Computed values

crystal & space group & case & theory & remark & result & experiment \\
\hline
BrClF$_8$Li$_2$ & P$\bar{4}$, #81 & - & PET-MAD-S 1.6 (machine-learned potential) & doubtful: it relaxed to a cell whose proportions differ from the given one's by over 8% & compression modulus 18 GPa & - \\
LaPd$_2$Ga intermetallic & R$\bar{3}$m, #166 & fixed LaPd$_2$Sn cell & optB86b-vdW & - & computed energy gap 0.00 eV & - \\
In5GaAs6 & P31m & - & PBEsol & - & compression modulus 57 GPa & - \\
MnNi5 & Cmmm & - & PBEsol+DMFT & - & largest lasting magnetic moment of any d shell in the paramagnetic regime 3.483 μ_B; largest equal-time local magnetic moment of any d shell 3.655 μ_B & - \\
Na$_2$WO$_4$ (sodium tungsten oxide) & I$\bar{4}$2m, #121 & - & PBEsol & - & total (electronic + ionic) dielectric constant 4.1 & Na2WO4 (Fd-3m): static permittivity = 5.6 (powder, microwave dielectric measurement at 13.1 GHz) \\
InPbTe (indium lead telluride) & R$\bar{3}$m, #166 & - & r²SCAN & doubtful: it includes the strain energy of another functional's geometry & ΔH$_f$ -0.20 eV per atom & - \\
Mn$_3$Fe intermetallic & Pm$\bar{3}$m, #221 & - & r²SCAN & - & crystal density 8.884 g cm⁻³; mean nearest-neighbor separation 2.443 Å; lattice parameter a 3.455 Å; average distance from the Fe site to its 12 nearest neighbors 2.443 Å & - \\
ordered Ga$_{0.25}$Al$_{0.75}$As & P$\bar{4}$3m, #215 & - & evGW0@PBEsol & - & computed direct band gap 1.946 eV & Ga0.25Al0.75As (alloy, F-43m): smallest direct gap = 2.42 eV (300 K, Schottky barrier photoresponse) \\
Cr2Rh & Fd-3m & - & r²SCAN & - & lowest Γ-point phonon frequency excluding acoustic modes (imaginary reported as negative) 109.1 1/cm & - \\
ordered MgTe$_{0.5}$S$_{0.5}$ & Cm, #8 & - & PBEsol & - & orientationally averaged electronic relative permittivity ε$_r$,∞ 5.085; isotropically averaged refractive index n(λ → ∞) 2.255 & - \\
Mg3V2O8 & Cmce & +1.2% uniaxial strain along [001] & r²SCAN & - & lowest Γ-point phonon frequency excluding acoustic modes (imaginary reported as negative) 143.1 1/cm; orientationally averaged electronic relative permittivity ε$_r$,∞ 3.555; isotropically averaged refractive index n(λ → ∞) 1.885 & - \\
Cu$_2$CrScO$_4$ (copper chromium scandium oxide) & C2/m, #12 & - & PET-OMat-S (machine-learned potential) & - & compression modulus 144 GPa & - \\
As$_6$In$_7$P & R3m, #160 & at 4 gigapascals & r²SCAN & - & computed energy gap 0.50 eV & - \\
AlCTi$_2$ MAX phase & - & - & HISS+SOC & - & near-Fermi-level density of states (DOS, window half-width ≈ 0.2 eV) 0.230 states/eV per atom & - \\
Ti3SnO8 & Immm & - & MS-B86bl & - & computed energy gap 2.07 eV & - \\
ordered TaSi$_{0.75}$Ge$_{0.25}$S & I$\bar{4}$2m, #121 & - & rVV10 & without LO-TO splitting & highest optical phonon frequency at Γ 456 1/cm & - \\
K$_3$Cd$_2$Cl$_7$ (potassium cadmium chloride) & I4/mmm, #139 & - & vdW-DF-C09 & - & ΔH$_f$ -1.92 eV per atom & - \\
TaPdZn2 & P4/mmm & - & r²SCAN+SOC & - & near-Fermi-level density of states (DOS, window half-width ≈ 0.2 eV) 0.368 states/eV per atom; avg. Fermi velocity v$_F$ 5.647 10⁵ m/s & - \\
Rb$_2$LiBiCl$_6$ (rubidium lithium bismuth chloride) & Fm$\bar{3}$m, #225 & - & WC & doubtful: it includes the strain energy of another functional's geometry & ΔH$_f$ -1.61 eV per atom & - \\
LaAl$_3$ intermetallic & Pm$\bar{3}$m, #221 & - & PBEsol & - & ρ(300 K) 15.8 uOhm cm & - \\
AgLaOSe & P4/nmm, #129 & uniaxial strain ε = +1% along [001] & HSE06 & - & computed direct band gap 2.155 eV; strain energy E$_s$ 0.394 meV/atom; σ (uniaxial, tension positive) 0.636 GPa & - \\
Ta$_3$Cd intermetallic & Cmmm, #65 & - & r²SCAN & - & average volume per atom 18.5 Å^3/atom & - \\
AuMn$_2$Zn intermetallic & I$\bar{4}$m2, #119 & - & r²SCAN & not the ground state & lowest Γ-point phonon frequency excluding acoustic modes (imaginary reported as negative) 112.2 1/cm & - \\
RbCrS$_2$ (rubidium chromium sulfide) & R3m, #160 & - & HSE06 & - & lowest Γ-point phonon frequency excluding acoustic modes (imaginary reported as negative) 84.34 1/cm & - \\
BrI$_2$La & Cmcm, #63 & -3% isotropic strain within the (010) plane & r²SCAN+D3(BJ) & - & lowest Γ-point phonon frequency excluding acoustic modes (imaginary reported as negative) 50.01 1/cm & - \\
LiNaO$_4$S & I$\bar{4}$, #82 & - & r²SCAN+D3(BJ) & - & ΔH$_f$ -2.03 eV per atom & - \\
Ga3NPSb & P3m1 & - & r²SCAN & - & isotropically averaged Drude plasma energy 2.524 eV; intraband plasma frequency ω$_p$ (E ∥ ab) 2.965 eV; c-axis Drude plasma frequency 1.236 eV; direction-averaged ρλ 57.53 10⁻¹⁶ Ω m²; ρ$_{0λ}$ within the basal plane 43.25 10⁻¹⁶ Ω m²; product of resistivity and electron mean free path along the c direction 169.4 10⁻¹⁶ Ω m² & - \\
O$_{11}$Sb$_2$Ti$_4$ & C2/m, #12 & - & HSE06 & - & highest Γ-point phonon frequency of the simulation cell 946.6 1/cm & - \\
SrNbIr$_2$Al intermetallic & I$\bar{4}$m2, #119 & - & PBEsol & - & compression modulus 138 GPa & - \\
BaO$_7$Te$_2$Zn & Ama2, #40 & - & HSE06 & - & distance from barium to the furthest atom in its first coordination sphere 3.039 Å & - \\
O$_2$Si & Ibam, #72 & - & r²SCAN & - & lowest Γ-point phonon frequency excluding acoustic modes (imaginary reported as negative) -45.39 1/cm & - \\
AlGaTe$_5$ (aluminum gallium telluride) & I$\bar{4}$, #82 & - & PBEsol+D3(BJ)-ATM & doubtful & total (electronic + ionic) dielectric constant 25.8 & - \\